fcc Sr
functional: r2SCAN+D4
average volume per atom: 56.7 Å^3/atom
experimental value: volume = 56.32 Å³/atom (diffraction)

antiperovskite Fe4N
functional: OFR2
average volume per atom: 10.7 Å^3/atom
experimental value: Fe4N (P-43m): volume = 10.89 Å³/atom (diffraction)